Computed values

According to GGA-PBE, ordered Cd0.2Zn0.8S0.8Se0.2 (space group R3m) (+4.5% [1-100]/[0001] shear strain) (remark: doubtful: the differences between the cells may be largely numerical noise or rounding) has a mean electron mass of 0.13 m_e.

According to LDA, YIr2Si2 (space group I4/mmm) (at 6 GPa) (remark: without LO-TO splitting) has a top optical phonon of 537 cm-1.

According to revPBE, ZrWO5 (space group I4mm) (remark: doubtful) has a mean electron mass of 0.43 m_e.

According to PET-MAD-S 1.6 (machine-learned potential), HfV3N4 (space group R-3m) has a bulk modulus of 256 GPa.

At the GGA-PBEsol level, Sb2O3 (space group P-3m1) shows a volume of 13.9 Å³/atom. In experiments on Sb2O3 (Fd-3m), the volume is 17.34 Å³/atom (diffraction).

At the r²SCAN level, ordered Ba0.5Sr0.5Ge3 (space group Fm-3m) (remark: doubtful) shows a density of states within about 0.2 eV of the Fermi level of 0.337 states/eV per atom.

At the RPBE level, CuPt-ordered In0.5Ga0.5P (space group R3m) (at a pressure of 1.5 GPa) (remark: without LO-TO splitting) shows a top optical phonon of 345 cm-1. Experiment gives In0.5Ga0.5P (alloy, F-43m) at ambient pressure a highest zone-centre phonon of 372 cm⁻¹ (infrared transmission).

At the r²SCAN level, MgNi4S6 (space group R-3) (uniaxial [0001] strain of -1%) shows a volume of 14.6 Å³/atom.

At the GGA-PBEsol level, ordered Sn0.5Si0.5C (space group P-4m2) (biaxially strained by -1% in the (100) plane) shows a volume of 12.7 Å³/atom.

At the LDA level, VNbC2 (space group R-3m) shows a density of states within about 0.2 eV of the Fermi level of 0.511 states/eV per atom.

According to r²SCAN, breithauptite (NiSb) (space group P63/mmc) (+2% biaxial strain in the (0001) plane) has a volume of 17.5 Å³/atom. In the lab, unstrained NiSb (P63/mmc) shows a volume of 17.22 Å³/atom (diffraction).

According to GGA-PBEsol, ordered Ge1.5Si1.5N4 (space group Pm) (uniaxial [001] strain of -1%) has a mean electron mass of 0.36 m_e.

According to r²SCAN, ordered ScIn0.5Ga0.5O3 (space group Cm) (uniaxial [010] strain of -0.75%) has a computed band gap of 3.83 eV.

According to HSE06@PBE, tetragonal hafnium oxide (at a pressure of 8 GPa) has a computed smallest direct gap of 6.612 eV. Experiment gives HfO2 (monoclinic, P21/c) at ambient pressure a smallest direct gap of 5.61 eV (powder, 300 K, diffuse reflectance).

At the vdW-DF-cx level, In5GaP6 (space group P-4m2) (uniaxial [001] strain of +2%) shows an energy relative to the unstrained cell of 1.863 meV/atom and a uniaxial stress, positive in tension of 1.213 GPa.

According to HSE06@PBE, hexagonal lutetium oxide has a computed band gap of 5.81 eV. In experiments on Lu2O3 (Ia-3), the band gap is 5.79 eV (optical spectra).

According to GGA-PBEsol, Ta2S5 (space group Cmmm) has a volume of 23.9 Å³/atom.

According to GFN1-xTB (tight binding), ordered InSb0.25As0.75 (space group P3m1) (biaxially strained by -1.6% in the (0001) plane) has an energy relative to the unstrained cell of 3.714 meV/atom and a mean in-plane stress, positive in tension of -1.270 GPa.

According to r²SCAN, cesium cadmium chloride (CsCdCl3) (space group Pm-3m) (keeping the CsCdBr3 lattice) has a Poisson's ratio (Hill average) of 0.222, a longitudinal speed of sound in a polycrystal of 2.868 km/s, a transverse speed of sound in a polycrystal of 1.715 km/s and an elastic Debye temperature of 174.1 K.

According to r²SCAN, sodium hexafluorogallate (Na3GaF6) (space group Fm-3m) (keeping the Na3InF6 lattice) has a mean distance to the nearest neighbour of 2.166 Å and a mean distance from the Ga site to its 6 nearest neighbours of 1.917 Å.

At the GW (G0W0@PBE) level, luzonite Ga0.75Al0.25As (at a pressure of 6 GPa) shows a computed band gap of 1.64 eV. As measured, Ga0.75Al0.25As (alloy, F-43m) has a band gap of 1.81 eV (film, 300 K, direct, reflectivity).

According to mBJ, Cs2LiIrC6N6 (space group Fm-3m) (biaxially strained by +2.4% in the (001) plane) (remark: doubtful) has a mean electron mass of 2.03 m_e.

According to GGA-PBE, W3ReO12 (space group Im-3m) has an energy of formation of -2.00 eV/atom.

According to GGA-PBEsol, InAlO3 (space group R3) (biaxially strained by +2.25% in the (0001) plane) has a lattice constant a of 5.372 Å, a lattice constant c of 13.46 Å, a density of 5.622 g/cm³, a mean distance to the nearest neighbour of 1.982 Å, a shortest distance from O to its first shell of neighbours of 1.938 Å and a longest distance from O to its first shell of neighbours of 2.204 Å.